Simulation summary

beta-lutetium pyrosilicate | G0W0 with spin-orbit coupling | calculated band-gap energy: 7.50 eV [measured: optical gap 7.15 eV (10 K, exciton peak in synchrotron VUV luminescence excitation)]
LaVN$_{3}$ (P1) | hybrid DFT (HSE06) | calculated E$_{g}$^dir: 2.01 eV
Li2Er2B2TeO10 (P21/c) | DFT (r2SCAN) | mass per unit volume: 5.79 g cm⁻³ | energy above the lowest-energy combination of other phases: 34 meV atom⁻¹
Tb$_{2}$Ti$_{2}$O$_{5}$S$_{2}$ (I4/mmm) | hybrid DFT (HSE06) (remark: 4f moments left out) | total magnetic moment per atom: 0.00 μ_B/atom